crystal	symmetry	case	expt.	functional	atomic volume [Å3/atom]
Al4 Co3 Cu1	Pmmm	-	-	PET-OMat-S (machine-learned potential)	12.0
Hf4 Ru3 Zn1	P4/mmm	-	-	r2SCAN+rVV10	16.9
Cu1 Pt7	Fm-3m	-1% uniaxial strain along [111]	unstrained Cu1 Pt7 (Fm-3m): volume = 14.77 Å³/atom (diffraction)	MEAM (force field)	14.7
ordered Sc$_{0.25}$Al$_{0.75}$N	R3m	-1.5% biaxial strain in the (11-20) plane	-	PBEsol	11.2
Au1 Cu1 Sb1	F-43m	-	-	PET-OMat-S (machine-learned potential)	21.1
In7 Te1	Fm-3m	-1.6% uniaxial strain along [111]	-	PET-OMat-S (machine-learned potential)	28.8
Ag1 Au3 In3 Sb2	I-4m2	-1% biaxial strain in the (110) plane	-	PBEsol	23.4
K3 Na1 Nb4 O12	Im-3m	-2.4% biaxial strain in the (111) plane	-	PBEsol	12.2